Calculated properties

## rock salt SrSe, under biaxial strain of +3% in the (001) plane
GW (G0W0 from PBE) results
theoretical band gap: 3.5 eV
experiment: unstrained SrSe (NaCl structure, Fm-3m): band gap 3.81 eV (2 K, indirect, X-Gamma)

## Mg3Sb2 [P-3m1]
DFT-LDA results
volume: 25 Å³ per atom
experiment: volume 26.18 Å³/atom (diffraction)

## hcp Os, external pressure of 1.5 GPa
DFT (PBEsol) results
resistivity from phonons at 300 K (in the basal plane): 7.903 μΩ cm
resistivity from phonons at 300 K (along c): 5.299 μΩ cm
electron-phonon coupling constant λ: 0.408
electrons' mean free path at 300 K: 8.815 nm
experiment: Os (P63/mmc) at ambient pressure: electron–phonon coupling constant 0.39 (by McMillan's formula); Os (hexagonal, P63/mmc) at ambient pressure: resistivity 9.5 μΩ cm (298 K)

## NbRu2Ta [Fm-3m]
PET-OMAD-S (machine-learned potential) results
formation energy: -0.2 eV per atom